We ran PBE on AlBN$_{2}$ [#156] (at 10 GPa) (remark: doubtful) and found that its electron effective mass m* is 0.67 m_0. We ran optB88-vdW on the zirconium titanium vanadium silicide Zr$_{2}$TiVSi$_{4}$ [#25] (remark: doubtful: it includes the strain energy of another functional's geometry) and found that its heat of formation is -0.4 eV/atom. We ran PBEsol on Sc2In2AlN5 [C2/m] (+0.75% uniaxial strain along [010]) and found that its calculated energy gap is 1.5 eV. In the lab, unstrained GaN (wurtzite, P63mc) shows a band gap of 3.4 eV (optical). When wurtzite GaN [P63mc] (-2% uniaxial strain along [0001]) is calculated with r2SCAN+D3(BJ), the calculated energy gap is 2.6 eV. Experiment gives unstrained SiO2 (P42/mnm) an optical gap of 8.75 eV (single crystal, 290 K, optical absorption threshold). When stishovite (silicon(IV) oxide) [#136] (-3.6% uniaxial strain along [110], other dimensions held) is calculated with PBEsol, the calculated energy gap is 5.7 eV. When ordered In$_{0.5}$Ga$_{0.5}$N [#115] is calculated with GFN1-xTB (tight binding), the E − E(R3m ordering) is -28.26 meV atom⁻¹. We ran MS2 on ZrAl3-type Pd3Tl [I4/mmm] (+1.5% biaxial strain in the (110) plane, other dimensions held) (remark: doubtful) and found that its near-Fermi-level density of states (DOS, window half-width ≈ 0.2 eV) is 0.379 states/eV per atom. Experiment gives Y2O2S (P-3m1) a band gap of 4.6 eV. When trigonal diyttrium dioxide sulfide is calculated with LDA, the calculated energy gap is 2.8 eV. When W7Ta [C2/m] is calculated with WC, the near-Fermi-level density of states (DOS, window half-width ≈ 0.2 eV) is 0.399 states/eV per atom. We ran PBE on In6PAs3Sb2 [P3m1] (+1.2% biaxial strain in the (0001) plane) and found that its near-Fermi-level density of states (DOS, window half-width ≈ 0.4 eV) is 0.494 states/eV per atom, its energy difference ΔE with respect to the unstrained lattice is 1.610 meV atom⁻¹ and its half-trace of the in-plane stress tensor (compression negative) is 0.897 GPa. In the lab, ZrNCl (R-3m) shows a volume of 17.29 Å³/atom (diffraction). When ZrNCl [R-3m] is calculated with LDA, the cell volume per atom is 17 Å3/atom. We ran PBEsol on beta-trisilicon tetranitride (-2.4% biaxial strain in the (10-10) plane) and found that its energy difference ΔE with respect to the unstrained lattice is 18.34 meV atom⁻¹ and its half-trace of the in-plane stress tensor (compression negative) is -11.99 GPa. We ran PBEsol on Y2CoTiO6 [Fm-3m] and found that its cell volume per atom is 11 Å3/atom. Experiment gives KMgF3 (Pm-3m) a Poisson's ratio of 0.234 (perovskite, single crystal, 298 K, Hill average of single-crystal constants, ultrasonic pulse), a longitudinal speed of sound of 6.669 km/s (perovskite, single crystal, 293 K, Hill average of single-crystal constants, ultrasonic pulse), a transverse speed of sound of 3.87 km/s (perovskite structure, polycrystal) and a Debye temperature of 570 K (120 K, from elastic constants, VRH average of Reshchikova's). We ran PBEsol on perovskite potassium trifluoromagnesate and found that its polycrystalline Poisson's ratio ν (Hill average) is 0.236, its polycrystalline longitudinal elastic wave velocity v$_{l}$ is 6.576 km s⁻¹, its shear sound speed (polycrystalline) is 3.867 km s⁻¹ and its Debye temperature derived from elastic moduli is 546.7 K. We ran PBEsol on K$_{2}$CaC$_{2}$O$_{6}$ [#166] (+1.5% uniaxial strain along [1-100]) and found that its direction-averaged hole mass m$_{h}$ (harmonic mean) is 2.231 m_0, its energy difference ΔE with respect to the unstrained lattice is 0.812 meV atom⁻¹ and its stress along the uniaxial loading direction (positive for tension) is 1.436 GPa. We ran PBE on ordered W$_{0.5}$Mo$_{0.5}$N [#25] (+4.5% biaxial strain in the (010) plane) and found that its a-axis lattice constant is 3.000 Å, its unit-cell parameter b is 2.803 Å, its c-axis lattice parameter is 5.204 Å, its density is 11.68 g/cm3, its average nearest-neighbor distance ⟨d$_{NN}$⟩ is 2.206 Å and its shortest N–X distance (X in the first shell) is 2.185 Å. We ran PBEsol on intermetallic BaAl$_{4}$ [#139] (at 6 GPa) and found that its cell volume per atom is 21 Å3/atom. We ran PET-OMat-S (machine-learned potential) on intermetallic Zr$_{2}$CoNiIn [#65] and found that its lowest optical phonon frequency at Γ (imaginary shown as negative) is 95.25 cm⁻¹. When Eu4RuRh6Si6 [Im-3m] is calculated with PBE+U, the heat of formation is -0.6 eV/atom. When Mg$_{6}$SiO$_{8}$ [#186] is calculated with HSE06, the calculated direct gap E$_{g}$,dir is 1.880 eV. When ordered GaP$_{0.5}$As$_{0.5}$ [#8] (+3.6% biaxial strain in the (010) plane, other dimensions held) is calculated with PBEsol, the average nearest-neighbor distance ⟨d$_{NN}$⟩ is 2.413 Å, the shortest P–X distance (X in the first shell) is 2.387 Å and the maximum distance from P to its first-shell neighbors is 2.453 Å. As measured, unstrained Fe0.333Co0.333Ni0.333 (alloy, Fm-3m) has a saturation moment per atom of 1.702 μB (5 K, SQUID magnetometry). We ran PBE on FeCoNi [P3m1] (+1.5% biaxial strain in the (0001) plane) and found that its net magnetization is 1.6 μB per atom. As measured, TiO2 (P42/mnm) has a volume of 10.40 Å³/atom (diffraction). When titanium(IV) oxide (TiO$_{2}$) [#154] is calculated with PBEsol, the cell volume per atom is 20 Å3/atom. When magnesium tin nitride (MgSnN$_{2}$) [#160] is calculated with PBEsol, the elastic constant C$_{44}$ is 43.90 GPa, the polycrystalline Poisson's ratio ν (Hill average) is 0.303, the polycrystalline longitudinal elastic wave velocity v$_{l}$ is 6.237 km s⁻¹, the shear sound speed (polycrystalline) is 3.317 km s⁻¹ and the Debye temperature derived from elastic moduli is 457.1 K.